Simulation summary

| crystal | symmetry | case | method | atomic volume [Å³/atom] | measured |
|---|---|---|---|---|---|
| Si7C | I-42m | at 7.5 GPa | r²SCAN | 16 | - |
| Mg2ZnCdSe4 | Cm | +1% biaxial strain in the (010) plane | PBEsol | 26 | - |
| ordered Ba0.5Sr0.5SeO3 | R-3 | under uniaxial strain of +1% in the [1-100] direction | r²SCAN | 18 | - |
| GaAl5N5P | P3m1 | (0001) biaxial strain, ε = +1% | r²SCAN | 12 | - |
| InB3Sb2As2 | Amm2 | - | MACE-MPA-0 (machine-learned potential) | 19 | - |
| WRu3Cu2 | P4/mmm | - | PBEsol | 13 | - |
| Co3Si | P63/mmc | +1% biaxial strain in the (10-10) plane | LDA | 10 | - |
| AuCuAl2O4 | P-6m2 | - | PBEsol | 11 | - |
| ordered Sn0.5Ge0.4Si0.1 | Imm2 | at 2 GPa | SG4 | 27 | - |
| hcp Ru | P63/mmc | - | LDA | 13 | volume = 13.57 Å³/atom (diffraction) |
| La2CoSi | R3m | - | PET-OMat-S (machine-learned potential) | 28 | - |
| ordered AlSi0.25Ge0.75P | Cm | (001) biaxial strain, ε = -1% | MACE-MPA-0+D3(BJ) (machine-learned potential) | 21 | - |